Simulation summary

r2SCAN meta-GGA predicts that Pt₃Si₅P (Imm2) has a density ρ of 8.65 g/cm3, an energy relative to competing phases of 189 meV per atom, a cohesive energy Ec of 5.20 eV/atom and a DOS(EF) of 0.28 per eV per atom.
r2SCAN meta-GGA predicts that Zn₂Ni₃Ca (P6/mmm) has an intrinsic resistivity at 300 K of 11 uOhm cm.
DFT (PBEsol) predicts that Li2MgCl4 (Pmn21) has a magnetic moment of 0.0 μB per atom.
DFT (PBE) gives GaY₃Ge₂ (Cmcm) a density ρ of 5.72 g/cm3, an energy relative to competing phases of 15 meV per atom, a cohesive energy Ec of 4.60 eV/atom and a DOS(EF) of 0.62 per eV per atom.
an optimally tuned hybrid (PBE-based, with a spin-orbit correction) gives MgBAsO₄ (Pnma) a calculated Eg^dir − Eg (optimally tuned hybrid) of 0.14 eV.
r2SCAN meta-GGA predicts that V₂H (C2/m) has a density ρ of 6.00 g/cm3, an energy relative to competing phases of 9 meV per atom, a cohesive energy Ec of 4.07 eV/atom and a DOS(EF) of 0.71 per eV per atom.
r2SCAN meta-GGA gives TlK₃F₄ (I4/mmm) a me* of 0.95 m_0.
DFT (PBEsol) predicts that Ho₂CBi (P6₃/mmc) has a direction-averaged CLTE (PBEsol, full QHA, T = 300 K) of 17.4 ppm/K and a fraction of the positive thermal expansion canceled by negative-Grüneisen modes at 300 K (PBEsol) of 0.0 %.
r2SCAN+rVV10 gives PbI2 (P42/nmc) a mean atomic volume of 41 Å^3/atom. Experimentally, PbI2 (R-3m) has a volume of 41.84 Å³/atom (diffraction).
r2SCAN+rVV10 gives In3I2Cl (C2/m) a largest principal effective mass of holes of 0.81 m_0, a vertical energy spacing from the valence band edge to the next band below of 0.45 eV, a minimum interband spacing to the next-higher band over near-edge electron states of 0.32 eV, a closest approach in energy of the top valence band to the next lower band around the VBM of 0.41 eV and a heavier-carrier mean m* of 0.32 m_0.
r2SCAN+rVV10, quasi-harmonic to first order gives B1 LaSb a r²SCAN orientation-averaged coefficient of linear thermal expansion at 300 K of 9.4 ppm/K, a mean linear CTE (300–1000 K, r2SCAN) of 9.5 ppm/K and a r2SCAN Grüneisen parameter γ at 300 K of 1.37.
r2SCAN meta-GGA predicts that Ti₅LiN₆ (C2/m) has a width of the hyperbolic energy window of 0.00 eV, a chroma √(a*² + b*²) of 14, a L* of 54, an a* of 14, a CIELAB b* of -3 and a smallest principal plasma frequency ħω_p of 4.51 eV.
G0W0 with spin-orbit coupling predicts that calomel (HgCl) has a calculated VBM–CBM gap of 4.0 eV. In the lab, HgCl (I4/mmm) shows a band gap of 3.5 eV.
r2SCAN meta-GGA predicts that Li2PdP (P63/mmc) has a mean atomic volume of 14 Å^3/atom.
r2SCAN+rVV10 predicts that K2GeAs2 (Ibam) has a density ρ of 3.31 g/cm3, an energy relative to competing phases of -25 meV per atom and a cohesive energy Ec of 2.92 eV/atom.
r2SCAN, from the optical spectrum gives Y4NiCu3Si4 (P-6m2) a free-carrier plasma frequency ωp of 2.85 eV.